Computed values

Within PBEsol+DMFT, CoAuAg<sub>2</sub> (space group R3m, rhombohedral) (keeping the PtAuAg<sub>2</sub> lattice) is found to have a calculated energy band gap of 0.00 eV.

Within SevenNet-0 (machine-learned potential), CoAg<sub>2</sub>Cu (space group P4/mmm, tetragonal) is found to have a stiffness matrix element C44 of 29.24 GPa, a Poisson's ratio (Hill) of 0.378, a longitudinal sound speed in the polycrystalline material of 3.757 km s⁻¹, a v<sub>t</sub> (polycrystal) of 1.665 km s⁻¹ and a Debye temperature from elastic constants of 228.2 K.

Within PBEsol, Na<sub>4</sub>BeAs<sub>2</sub> (space group R-3m, rhombohedral) is found to have a minimum optical phonon frequency ω<sub>min</sub> at the Γ point (imaginary modes negative) of 40.60 cm⁻¹.

Within Stillinger-Weber (force field), Zn5Hg3S8 (space group P3m1) is found to have a minimum optical phonon frequency ω<sub>min</sub> at the Γ point (imaginary modes negative) of 22.63 cm⁻¹.

K<sub>3</sub>Ca<sub>2</sub>F<sub>7</sub> (space group I4/mmm, tetragonal) was studied in r2SCAN+D3(BJ)-ATM, where its calculated energy band gap equals 6.91 eV.

YSn (space group Cmcm) was studied in r2SCAN, where its volume equals 27.5 Å³ per atom.

BeZnS<sub>2</sub> (space group Pmn2<sub>1</sub>, orthorhombic) was studied in SevenNet-l3i5+D3(BJ) (machine-learned potential), where its volume equals 16.5 Å³ per atom.

Within HSE06, NaYSeTe (space group I2<sub>1</sub>2<sub>1</sub>2<sub>1</sub>, orthorhombic) is found to have a calculated energy band gap of 2.74 eV.

Within r2SCAN, ordered Sr<sub>0.25</sub>Ca<sub>0.75</sub>Te (space group Cmmm, orthorhombic) is found to have a static k value of 11.5.

Measurements on Al0.5In0.5N (alloy, wurtzite, P63mc) find an optical gap of 2.56 eV (film, sputtered on sapphire, degenerate n-type 10^20-10^21 cm-3, Burstein-Moss shifted). Within r2SCAN+rVV10, InAlN2 (space group I-42d) (-1.5% uniaxial strain along [001], other dimensions held) is found to have a calculated energy band gap of 1.85 eV.

PoCl (space group C2/m, monoclinic) ((001) in-plane biaxial strain of +2.25%) was studied in HSE06+D3(BJ), where its minimum optical phonon frequency ω<sub>min</sub> at the Γ point (imaginary modes negative) equals 33.66 cm⁻¹.

In experiments on VOCl (Pmmn), the ordered moment is 1.3 μB (for V, roughly, at 2 K, by neutron diffraction, on a powder). VOCl (space group Pmmn, orthorhombic) was studied in r2SCAN+D3(BJ), where its largest atomic spin magnetic moment equals 1.641 μB.

KRhF<sub>6</sub> (space group R-3, rhombohedral) was studied in SevenNet-0 (machine-learned potential) (remark: without LO-TO splitting), where its top zone-centre optical mode equals 584 cm⁻¹.

CdZnIn<sub>4</sub>O<sub>8</sub> (space group R3m, rhombohedral) was studied in PBEsol (remark: doubtful), where its hole effective mass m<sub>h</sub>* harmonically averaged over directions equals 1.401 m0.

ZnGeAsSb (space group Cc, monoclinic) was studied in HSE06, where its formation energy per atom equals -0.14 eV/atom.

Ni<sub>2</sub>GaGe (space group P6<sub>3</sub>/mmc, hexagonal) was studied in PBEsol, where its stiffness matrix element C33 equals 234.1 GPa, its stiffness matrix element C44 equals 15.83 GPa, its Poisson's ratio (Hill) equals 0.389, its longitudinal sound speed in the polycrystalline material equals 4.926 km s⁻¹, its v<sub>t</sub> (polycrystal) equals 2.100 km s⁻¹ and its Debye temperature from elastic constants equals 302.4 K.

SbInSe<sub>3</sub> (space group R3c, rhombohedral) was studied in MACE-MPA-0 (machine-learned potential), where its volume equals 29.3 Å³ per atom.

Within PBEsol, Zr<sub>2</sub>Cu<sub>3</sub> (space group P4/nmm, tetragonal) is found to have a formation energy per atom of -0.13 eV/atom.

In3Al3NP5 (space group P3m1) (+1.5% uniaxial strain along [1-100], other dimensions held) was studied in r2SCAN+D4, where its energy difference ΔE with respect to the unstrained lattice equals 2.157 meV atom⁻¹ and its stress along the uniaxial loading direction (positive for tension) equals 2.193 GPa.

Ga2Al2P3Sb (space group R3m) was studied in MACE-MPA-0 (machine-learned potential), where its minimum optical phonon frequency ω<sub>min</sub> at the Γ point (imaginary modes negative) equals 50.72 cm⁻¹.

Within r2SCAN+SOC, Au is found to have a D(E) averaged from about 0.4 eV below to about 0.4 eV above E<sub>F</sub> of 0.282 states/eV per atom.

Within r2SCAN, Ta3W2Nb (space group Cmm2) is found to have an electron-phonon coupling parameter of 0.712 and an electron MFP at 300 K of 4.956 nm.

Within r2SCAN, Ru3Ir (space group Pmm2) (on the lattice of Ru3Ni) is found to have a mean NN distance of 2.588 Å and an Ir-site bond length averaged over the 12 nearest neighbours of 2.631 Å.

Within r2SCAN, Ti<sub>3</sub>Pt<sub>3</sub>Ge<sub>2</sub>C (space group I-4m2, tetragonal) is found to have a calculated energy band gap of 0.86 eV.